First-principles data

With DFT (PBE), we obtain for hexagonal Ta₃Mn₃Sn₂ [P6̄m2, No. 187] a V/N of 17 Å3/atom.

Calculations on monoclinic MgHfSi₂O₇ [C2, No. 5] (-1.5% [010] uniaxial strain) with DFT (PBE) yield a V/N of 12 Å3/atom.

With rigid-ion Morse (force field), we obtain for MgZn5O6 [P31m] (-1% biaxial strain in the (10-10) plane) a V/N of 12 Å3/atom.

Calculations on trigonal Zr₂SeTe₃ [P3m1, No. 156] (+0.5% isotropic strain within the (0001) plane) with DFT (LDA) yield a V/N of 28 Å3/atom.

Calculations on rhombohedral InGa₄P₃As₂ [R3m, No. 160] (+2% isotropic strain within the (101̄0) plane) with MACE-MPA-0+D3(BJ) (machine-learned potential) yield a V/N of 23 Å3/atom.

Calculations on cubic Ba₂ZrTiO₆ [Fm3̄m, No. 225] with DFT (PBEsol) yield a V/N of 13 Å3/atom.

Calculations on B2 ScAg [Pm-3m] with SCAN yield a V/N of 20 Å3/atom. In the lab, it shows a volume of 19.86 Å³/atom (diffraction).

With DFT (PBE), we obtain for orthorhombic Ir₃Pt [Cmmm, No. 65] (+2.4% [100] uniaxial strain) a V/N of 15 Å3/atom.

Calculations on TaVS5 [I4mm] (at 1 GPa) with SevenNet-l3i5 (machine-learned potential) yield a V/N of 31 Å3/atom.

With MACE-MPA-0 (machine-learned potential), we obtain for alpha-Sn [Fd3̄m, No. 227] (-0.5% isotropic strain within the (001) plane) a V/N of 36 Å3/atom. As measured, unstrained Sn (Fd-3m) has a volume of 34.19 Å³/atom (diffraction).

Calculations on monoclinic PbPdCo₂O₄ [P2/m, No. 10] (-1.5% [010] uniaxial strain) with DFT (PBEsol) yield a V/N of 11 Å3/atom.

Calculations on triclinic K₄Co₃O₅ [P1̄, No. 2] with PBE+U yield a V/N of 17 Å3/atom.

Calculations on tetragonal TiTaAl₆ [P4/mmm, No. 123] with PET-MAD-S 1.6 (machine-learned potential) yield a V/N of 16 Å3/atom.

Calculations on Nb2WMoSe8 [Pmm2] (-0.75% uniaxial strain along [001]) with r2SCAN+D3(BJ) yield a V/N of 21 Å3/atom.

Calculations on monoclinic GeSi₃ [C2, No. 5] (-1.5% isotropic strain within the (001) plane) with Tersoff (force field) yield a V/N of 22 Å3/atom.

With PBEsol+D3, we obtain for 2H-SnS2 [P-3m1] (-0.8% biaxial strain in the (0001) plane) a V/N of 22 Å3/atom.